MgAl₂SiO₆ (P3̄m1)
functional: PBE+D3(BJ)
hole effective mass mh* harmonically averaged over directions: 1.260 m0

Co₁₀B₄CTe (I422), -2% biaxial strain in the (001) plane
functional: PBE
magnetization M: 0.2 μB per atom

Li₃HgB₄C₄ (P2/m)
functional: PBE+D3(BJ)
DOS within ~0.4 eV of EF: 0.191 states/eV per atom

WMoTe4 (P-6m2), at 1.5 GPa
functional: LDA
effective mass of electrons: 0.42 m0

MgSnZn₄O₆ (P3m1)
functional: PW91
remark: doubtful: it includes the strain energy of another functional's geometry
formation energy from the elements: -1.6 eV/atom

chalcopyrite copper gallium selenide (I4̄2d)
functional: PBEsol
melting point: 1093 K
measured: melting point = 1313 K (incongruent)

Cu8SeS4Te3 (Cmm2)
functional: PBEsol
calculated density: 6.551 g/cm3
mean NN distance: 2.370 Å
a-axis lattice constant: 6.138 Å
b: 11.81 Å
lattice constant c: 7.683 Å
mean first-shell distance at the Cu site: 2.954 Å

YRh₂Si₂ (I4/mmm), at 6 GPa
functional: r2SCAN
average volume per atom: 16 Å³/atom

zinc blende cadmium(II) sulfide (F4̄3m), -1.5% biaxial strain in the (110) plane
functional: GW (G0W0 from PBE)
theoretical band gap Eg: 1.9 eV
measured: unstrained CdS (sphalerite, F-43m): band gap = 2.42 eV (298 K)

B2 CoGa
functional: PET-OMat-S (machine-learned potential)
average volume per atom: 12 Å³/atom
measured: volume = 11.92 Å³/atom (diffraction)

TaW2CN2 (P3m1)
functional: MACE-MPA-0 (machine-learned potential)
C44: 82.04 GPa
isotropic Poisson ratio (VRH): 0.337
longitudinal wave velocity of the polycrystalline aggregate: 5.475 km s⁻¹
transverse elastic wave velocity in the polycrystal: 2.712 km s⁻¹
Debye temperature ΘD from the average sound velocity: 415.0 K

ordered W₀.₅Mo₀.₅O₃ (Amm2), +2% biaxial strain in the (001) plane, other dimensions held
functional: CHGNet 0.3.0 (machine-learned potential)
remark: without LO-TO splitting
ω_max(Γ): 882 cm^-1

VHI (P6₃/mmc)
functional: AM05
remark: doubtful: it includes the strain energy of another functional's geometry
formation energy from the elements: 0.2 eV/atom

ZrSi₃O₈ (Fmm2)
functional: PBEsol
remark: doubtful
hole effective mass mh* harmonically averaged over directions: 1.984 m0

SnGe (P63mc)
functional: LDA
average volume per atom: 28 Å³/atom

Sc₂Ge₂Te₅ (P3̄m1)
functional: LDA
effective mass of electrons: 0.57 m0